Computed values

As measured, TaTe2 (C2/m) has a volume of 26.32 Å³/atom (diffraction). the tantalum telluride TaTe2 (space group R3m) was studied in r²SCAN+rVV10, where its cell volume per atom equals 27.5 Å³ per atom.
Within PBEsol, NiSi (space group Pmmn) (-1.2% uniaxial strain along [010]) is found to have a softest optical mode frequency at q = 0 (negative if unstable) of 183.9 cm⁻¹.
gamma-InSe (space group R3m) was studied in LDA, where its softest optical mode frequency at q = 0 (negative if unstable) equals 40.04 cm⁻¹.
the strontium calcium copper selenide SrCaCu2Se4 (space group P4/mmm) was studied in PBEsol (remark: doubtful: it includes the strain energy of another functional's geometry), where its enthalpy of formation equals -0.92 eV/atom.
As measured, LaS (Fm-3m) at ambient pressure has a = 5.854 Å and a density of 5.75 g/cm³ (293 K). rock-salt LaS (space group Fm-3m) (at 4.5 gigapascals) was studied in PBEsol, where its unit-cell edge length a equals 5.717 Å, its density equals 6.078 g cm⁻³, its nearest-neighbor distance averaged over all atoms equals 2.858 Å, its shortest La–neighbor distance in the first coordination shell equals 2.858 Å, its longest La–neighbour distance in the first coordination sphere equals 2.858 Å and its volume change equals -4.436 %.
YSc2InN4 (space group I-4m2) (-0.75% biaxial strain in the (001) plane) was studied in r2SCAN, where its cell volume per atom equals 12.4 Å³ per atom.
the strontium lead zirconium sulfide SrPbZr2S6 (space group Pmm2) was studied in PET-MAD-S 1.6 (machine-learned potential), where its incompressibility equals 50 GPa.
Within SevenNet-0 (machine-learned potential), the copper aluminum oxide CuAlO2 (space group P3m1) is found to have a softest optical mode frequency at q = 0 (negative if unstable) of 39.52 cm⁻¹.
Within GFN1-xTB (tight binding), the gallium aluminum phosphide Ga5AlP6 (space group Cm) (+2% biaxial strain parallel to (001), zero out-of-plane strain) is found to have a ΔE vs. the undeformed cell of 9.035 meV/atom and an average in-plane stress (tensile positive) of 3.088 GPa.
the magnesium cadmium zinc telluride Mg3CdZn2Te6 (space group P3m1) was studied in r2SCAN, where its average electron effective mass equals 0.14 m0.
When TaSe2 (P63/mmc) is measured, the volume is 21.67 Å³/atom (diffraction). 1T-TaSe2 (space group P-3m1) was studied in rVV10, where its cell volume per atom equals 22.8 Å³ per atom.
ScInN2 (space group Cm) (-3.6% uniaxial strain along [100], other dimensions held) was studied in PET-OMAD-S (machine-learned potential), where its ΔE vs. the undeformed cell equals 16.36 meV/atom and its uniaxial stress (+ tensile, − compressive) equals -13.16 GPa.
the titanium niobium nitride Ti4NbN5 (space group R-3m) (uniaxial [0001] strain of -0.8%) was studied in PET-OMat-S (machine-learned potential), where its cell volume per atom equals 9.9 Å³ per atom.
Within EAM (force field), hcp Ag (space group P63/mmc) (-2% biaxial strain in the (0001) plane) is found to have a softest optical mode frequency at q = 0 (negative if unstable) of 65.76 cm⁻¹.
Ga3AlP3As (space group Cm) (+1% biaxial strain in the (001) plane) was studied in PBE, where its cell volume per atom equals 21.8 Å³ per atom.
Within PBE, rock-salt SnSb is found to have an incompressibility of 52 GPa.
Within LDA, Hg6PAs (space group P-6m2) is found to have a DOS near EF (about ±0.2 eV) of 0.337 states/eV per atom.
As measured, unstrained ScAl3C3 (P63/mmc) has a volume of 11.68 Å³/atom (diffraction). the scandium aluminum carbide ScAl3C3 (space group P6_3/mmc) (under biaxial strain of +1.5% in the (0001) plane) was studied in PBEsol, where its cell volume per atom equals 11.8 Å³ per atom.
A nanosheet of Hf4S5Se3 was studied in MS2, where its ionization potential equals 6.13 eV.
Within r2SCAN, the titanium tungsten germanide TiWGe (space group P-62m) (under biaxial strain of +1% in the (11-20) plane) is found to have a DOS near EF (about ±0.2 eV) of 0.782 states/eV per atom, a ΔE vs. the undeformed cell of 2.108 meV/atom and an average in-plane stress (tensile positive) of 2.047 GPa.
PbCdS2 (space group P3m1) (at 1.5 GPa) was studied in SevenNet-l3i5 (machine-learned potential), where its cell volume per atom equals 29.7 Å³ per atom.
Within GFN1-xTB (tight binding), the niobium titanium oxide NbTi5O12 (space group C2/m) (remark: doubtful: the average over energy may be far from the value at the Fermi level itself, and can even change the other way) is found to have a DOS near EF (about ±0.4 eV) of 0.298 states/eV per atom.
Pd3Au3Ge2 (space group R-3m) (at 4 GPa) was studied in r2SCAN, where its cell volume per atom equals 16.1 Å³ per atom.
Within PBEsol, In2PSb (space group R-3m) (under biaxial strain of +2% in the (0001) plane) is found to have a relative change in the (0001) interplanar spacing of -2.105 %.
Ge3C (space group P3m1) was studied in GFN1-xTB (tight binding), where its DOS near EF (about ±0.2 eV) equals 0.090 states/eV per atom.
Within r2SCAN, PbHg2SeTe2 (space group Imm2) (at the lattice parameters of PbCd2SeTe2) is found to have a nearest-neighbor distance averaged over all atoms of 2.817 Å and a Hg-site bond length averaged over the 4 nearest neighbours of 2.810 Å.
Within PBEsol, ScLuAl2O6 (space group I-42m) is found to have a softest optical mode frequency at q = 0 (negative if unstable) of -250.2 cm⁻¹.
the sodium lanthanum titanium oxide NaLaTi2O6 (space group P4/mmm) (uniaxial [110] strain of -0.8%) was studied in PBEsol, where its ΔE vs. the undeformed cell equals 0.651 meV/atom and its uniaxial stress (+ tensile, − compressive) equals -2.074 GPa.
GeSiO4 (space group Cmmm) (on the lattice of TiSiO4) was studied in B3LYP, where its theoretical minimum vertical band gap equals 4.734 eV.
CoAl3 (space group Pm-3m) (+1.5% uniaxial strain along [111]) was studied in r2SCAN, where its softest optical mode frequency at q = 0 (negative if unstable) equals 139.8 cm⁻¹.
Within PBE, the indium gallium aluminum nitride InGaAl2N4 (space group Cm) (under biaxial strain of -1% in the (001) plane) is found to have a cell volume per atom of 12.1 Å³ per atom.
Within PET-OMat-S (machine-learned potential), a nanosheet of hafnium titanium selenide Hf2TiSe6 (+2% in-plane uniaxial strain perpendicular to the shortest lattice vector, other dimensions fixed) is found to have a ΔE vs. the undeformed cell of 3.013 meV/atom and a 2D uniaxial stress σ (positive in tension) of 1.209 N/m.